DFT results

We ran revPBE on B1 RbCl and found that its high-frequency dielectric constant ε∞ is 2.16. In experiments on it, the electronic permittivity is 2.19. We ran DFT-HSE06 on As1 Na1 S2 [P2₁/c, #14] and found that its average volume per atom is 24.2 Å^3/atom. Experiment gives it a volume of 23.13 Å³/atom (diffraction).